Computed values

With vdW-DF-C09, we obtain for Rh (111) (Fm-3m) (film thickness 6.6 Å) a WF of 5.09 eV. Experimentally, it has a work function of 5.4 eV (fcc, (111) face).
With DFT-PBE, we obtain for a sheet of BiSb5Se6Te3 an ionisation energy of 5.57 eV.
Calculations on a neutral Ti vacancy (site 1 of 2) in HfTi3Si8 (C222) (24-atom cell) with DFT-PBE yield a DOS within ~0.4 eV of E_F of 0.432 states/eV per atom.
With DFT-PBEsol, we obtain for SnSi (I-4m2) a volume per atom of 21.0 Å3/atom.